According to r²SCAN+U, Sr2NbVO6 (I4/m) has an electron mass (in the ab plane) of 0.44 m_e.
According to DFT-r2SCAN, EuBiO2(NO3) (Cm, #8) has a states at the Fermi level of 0.52 per eV per atom.
At the r²SCAN+rVV10 level, C10H8BrS8 (C2/c, #15) shows a field gradient Vzz (Br) of 1.98 ×10²¹ V/m², a field gradient's asymmetry (Br) of 0.82, a quadrupole coupling size (Br) of 14.8 MHz and a highest NQR line (Br) of 8.18 MHz.
At the r²SCAN+rVV10 level, CuSbS2 (P-1) shows an electron mass within layers of 0.42 m_e, an electron density of states mass of 0.80 m_e, an effective density of conduction states at 300 K of 1.8e+19 per cm³, a distance to the next conduction band of 0.18 eV, a hole mass of 0.88 m_e and a hole mass within layers of 0.69 m_e.
At the DFT-r2SCAN level, Na2Ag(CO3)2 (P21/c, #14) shows a calculated least direct gap of 0.62 eV.
At the DFT-r2SCAN level, YIn(AsO4)2 (I-4m2, #119) shows a nearest neighbours (As–O) of 1.69 Å, a nearest neighbours (In–O) of 2.25 Å and a nearest neighbours (Y–O) of 2.27 Å.
At the DFT-r2SCAN level, NaMgAlH6 (P42nm) shows a quadrupole coupling size (Mg) of 1.99 MHz, a highest NQR line (Mg) of 0.597 MHz, a field gradient Vzz (Al) of 0.38 ×10²¹ V/m², a field gradient's asymmetry (Al) of 0.36, a quadrupole coupling size (Al) of 1.34 MHz and a highest NQR line (Al) of 0.392 MHz.
At the r²SCAN+rVV10 level, C6H8O4Zn (P-1, #2) shows an electrons per atom (filled shells, Zn 3d) of 9.9, a band centre from the valence band top (filled shells, Zn 3d) of -3.88 eV, an electrons per atom (filled shells, H 1s) of 0.7, a band centre from the valence band top (filled shells, H 1s) of -4.30 eV, an electrons per atom (filled shells, C 2p) of 2.7 and a band centre from the valence band top (filled shells, C 2p) of -4.15 eV.
According to r²SCAN+rVV10, InSnICl2 (P1) has an electrons per atom (filled shells, I 5p) of 5.2, a band centre from the valence band top (filled shells, I 5p) of -1.81 eV, an electrons per atom (filled shells, Cl 3p) of 5.4 and a band centre from the valence band top (filled shells, Cl 3p) of -3.18 eV.
At the DFT-r2SCAN level, GdPdIn2 (Cmcm) shows a plasma frequency of 3.79 eV, a rms Fermi velocity of 5.31 ×10⁵ m/s, a resistivity times mean free path of 20.2 ×10⁻¹⁶ Ω m², a lowest plasma frequency of 3.49 eV, a highest plasma frequency of 3.95 eV and a resistivity times mean free path along best axis of 18.8 ×10⁻¹⁶ Ω m².
At the DFT-r2SCAN level, Mg5WIr6 (Immm, #71) shows a plasma frequency of 4.81 eV, a rms Fermi velocity of 6.34 ×10⁵ m/s, a resistivity times mean free path of 14.4 ×10⁻¹⁶ Ω m², a lowest plasma frequency of 4.33 eV, a highest plasma frequency of 5.09 eV and a resistivity times mean free path along best axis of 12.4 ×10⁻¹⁶ Ω m².
At the DFT-r2SCAN level, RbCoPu2S4 (Cmcm) shows a mean Bader charge (Rb) of 0.81 e, a mean Bader charge (Co) of 0.64 e, a mean Bader charge (Pu) of 1.76 e and a mean Bader charge (S) of -1.24 e.
According to DFT-r2SCAN, BaRhPdSi2 (I-4m2) has a resistivity times mean free path along worst axis of 31.9 ×10⁻¹⁶ Ω m².
According to DFT-r2SCAN, Chevrel-phase YMo6Se8 has a mean interband ε2 from 800 to 2500 nm of 3.8.
According to r²SCAN+rVV10, C8H21O4PS (P-1, #2) has a nearest neighbours (H–O) of 1.00 Å, a nearest neighbours (C–H) of 1.09 Å, a nearest neighbours (O–S) of 1.45 Å and a nearest neighbours (C–P) of 1.80 Å.
According to r²SCAN+U, Ba3Ti3O8 (P-1, #2) has a net moment of 0.00 μB per atom.
According to DFT-r2SCAN, Ca2Pd6Sb (C2/m) has a permittivity at 633 nm (ε1) of -5.3 and a permittivity at 633 nm (ε2) of 15.
According to DFT-r2SCAN, Y3CuGa12 (P4/mmm, #123) has a plasma frequency of 5.28 eV, a rms Fermi velocity of 8.05 ×10⁵ m/s, a resistivity times mean free path of 15.3 ×10⁻¹⁶ Ω m², a lowest plasma frequency of 3.78 eV, a highest plasma frequency of 5.88 eV and a resistivity times mean free path along best axis of 12.8 ×10⁻¹⁶ Ω m².
According to r²SCAN shifted to the HSE06 gap, Gd7LuO12 (I212121, #24) has an onset of direct absorption at 1 per μm of 5.30 eV, a calculated onset above band gap of 0.10 eV, an onset of direct absorption at 10 per μm of 5.92 eV, a direct absorption at 589 nm of 0.00 per μm and an efficiency of an ideal solar cell 0.5 μm thick by direct absorption of 0.0 %.
At the DFT-r2SCAN level, keithconnite (Pd20Te7) shows a states at the Fermi level per eV per atom of its element (Pd 4d) of 0.36, a states at the Fermi level per eV per atom of its element (Te 5s) of 0.11 and a states at the Fermi level per eV per atom of its element (Te 5p) of 0.47.
According to GW (G0W0@r²SCAN), R-diniobium pentoxide (C2/m, #12) has a calculated least direct gap of 4.73 eV, a quasiparticle weight at valence top of 0.74, a quasiparticle weight at conduction bottom of 0.79, a calculated band gap with spin-orbit coupling of 4.09 eV and a calculated least direct gap with spin-orbit coupling of 4.73 eV. Experiment gives Nb2O5 (amorphous) a band gap of 3.4 eV. Experiment gives Nb2O5 (orthorhombic T-phase, Pbam) a band gap of 3.42 eV (powder, UV-vis spectroscopy).
According to r²SCAN+rVV10, Rb2RaBr4 (I-42d, #122) has a volume of 36.2 Å³ per atom.
At the DFT-r2SCAN level, AcMgPbI (R-3m) shows a r2SCAN gap without the coupling of 0.82 eV.
According to DFT-r2SCAN, Ca2Pt4CuAs3 (P-4m2, #115) has a quadrupole coupling size (Cu) of 6.81 MHz and a highest NQR line (Cu) of 3.40 MHz.